DFT results

According to r2SCAN+rVV10, Mg<sub>5</sub>SSe<sub>3</sub>Te (Imm2) has a volume of 26.6 Å³ per atom.
According to PET-OMat-S (machine-learned potential), SrScCu<sub>10</sub> (P6/mmm) (uniaxially strained by +3% along [0001]) has a volume of 15.1 Å³ per atom.
According to LDA, PbO (Pmn2<sub>1</sub>) (biaxial ε<sub>∥</sub> = +0.75%, (010) plane) (remark: doubtful) has a volume of 17.7 Å³ per atom. In experiments on unstrained PbO (P4/nmm), the volume is 19.84 Å³/atom (diffraction).
According to r2SCAN+D3(BJ), VOCl (Pmmn) has a volume of 16.3 Å³ per atom. As measured, it has a volume of 16.44 Å³/atom (diffraction).
At the r²SCAN level, TiAl (P4/nmm) (-1% uniaxial strain along [100]) shows a volume of 16.2 Å³ per atom.
According to PBEsol, ordered Sc<sub>0.75</sub>In<sub>0.25</sub>N (C2/m) (ordered, space group C2/m, 38% unlike pairs) has a volume of 11.6 Å³ per atom.
At the PBE level, In2Ga2SeTe3 (Fmm2) (-3% biaxial strain in the (100) plane) shows a volume of 28.7 Å³ per atom.
At the PBE+D3(BJ) level, rock-salt RbCl shows a volume of 35.7 Å³ per atom. When RbCl (Fm-3m) is measured, the volume is 35.63 Å³/atom (diffraction).
At the PBE+U level, Fe<sub>3</sub>SeO<sub>6</sub> (P-1) shows a volume of 11.2 Å³ per atom.
At the LDA level, CuGe<sub>2</sub>TiO<sub>5</sub> (P3m1) shows a volume of 12.7 Å³ per atom.
At the EAM (force field) level, eta2-AlCu (biaxial ε<sub>∥</sub> = -1.2%, (001) plane) shows a volume of 13.2 Å³ per atom. Experimentally, unstrained AlCu (C2/m) has a volume of 14.03 Å³/atom (diffraction).
At the MACE-MPA-0 (machine-learned potential) level, Gd<sub>2</sub>O<sub>2</sub>Se (P-3m1) (uniaxially strained by -2.4% along [0001]) shows a volume of 18.1 Å³ per atom. Experiment gives unstrained Gd2O2Se (P-3m1) a volume of 17.81 Å³/atom (diffraction).
According to optB88-vdW, cubic SrTiO3 (Pm-3m) has a volume of 12.1 Å³ per atom. As measured, it has a volume of 11.85 Å³/atom (diffraction).
According to SevenNet-0 (machine-learned potential), ordered Ta<sub>0.5</sub>Nb<sub>0.5</sub>P (Pc) has a volume of 16.0 Å³ per atom.
According to PBEsol, YCo5 (P6/mmm) (-2.25% uniaxial strain along [0001]) has a volume of 13.0 Å³ per atom. In experiments on unstrained YCo5 (P6/mmm), the volume is 14.06 Å³/atom (diffraction).
At the r²SCAN level, awaruite (Ni<sub>3</sub>Fe) shows a volume of 10.9 Å³ per atom. When it is measured, the volume is 11.14 Å³/atom (diffraction).
At the rVV10 level, rock-salt SiC shows a volume of 8.5 Å³ per atom. When SiC (51-layer polytype, R3m) is measured, the volume is 10.34 Å³/atom (diffraction).
According to PBEsol, Hf<sub>2</sub>ZrMoN<sub>4</sub> (P3m1) (uniaxially strained by +1.6% along [11-20]) has a volume of 11.5 Å³ per atom.
According to r²SCAN, MgZnV2F10 (C2) has a volume of 12.3 Å³ per atom.
At the PBE+D3(BJ) level, AsSbSTe<sub>2</sub> (R3m) shows a volume of 26.5 Å³ per atom.
According to PET-OMat-S (machine-learned potential), Fe<sub>7</sub>Ru (P-6m2) (at 16 GPa) has a volume of 10.1 Å³ per atom.
At the PBEsol level, TiTaAlC (P-6m2) shows a volume of 13.8 Å³ per atom.
According to MACE-MPA-0 (machine-learned potential), Pb<sub>3</sub>CdSn<sub>2</sub>S<sub>6</sub> (Cmmm) has a volume of 25.5 Å³ per atom.
At the PET-OMat-S (machine-learned potential) level, KScSn2O6 (Pmm2) (-1.5% biaxial strain in the (010) plane) shows a volume of 13.7 Å³ per atom.